RhPt(110) surface [P4/mmm, #123], 11.6 Å thick by RPBE -> work function Φ 5.2 eV
B2 NiAl [Pm-3m], (110) surface, 10.1 Å film by RPBE -> work function Φ 4.7 eV; vs measured: work function = 4.8 eV (single crystal, (110) face)
Sn4As3 [R-3m], (10-11) surface, 3.6 Å film by PBE -> work function Φ 4.4 eV
VFe [Pm-3m], (110) surface, 16.1 Å film by PBEsol -> work function Φ 4.6 eV